DFT results

crystal, space group, theory, result, expt.
Rb2Te2, P4/mbm, r²SCAN+rVV10, density 4.56 g/cm³; cohesive energy 2.68 eV/atom, -
half-Heusler TaFeSb, F-43m, r²SCAN+rVV10, bulk modulus 195 GPa, -
B4H4S6, P1, r²SCAN+D4, formation energy -0.25 eV/atom, -
CuNiF6, R32, r²SCAN+U, formation energy -1.74 eV/atom, -
NaCdF3, Pnma, r²SCAN, bulk modulus 60 GPa, -
MgCoGa2, P-42_1m, PBE, density 5.38 g/cm³; energy above competing phases 34 meV/atom; cohesive energy 3.18 eV/atom, -
LiYZnBi2, P6_3/mmc, r²SCAN, volume 26.8 Å³/atom, -
cobalt monoselenide, F-43m, r²SCAN, volume 21.0 Å³/atom, CoSe (P63/mmc): volume = 15.12 Å³/atom (diffraction)
AgWF8, P2_1/m, r²SCAN+U, volume 16.2 Å³/atom, -
Sr2AgZn2P3, P6_3mc, r²SCAN, magnetic moment 0.00 μB/atom, -
strontium carbodiimide, I4/mcm, HSE06, computed least direct gap 4.47 eV, -
chalcopyrite CuInS2, I-42d, DD-r²SCANH with spin-orbit coupling, computed band gap 1.09 eV, band gap = 1.57 eV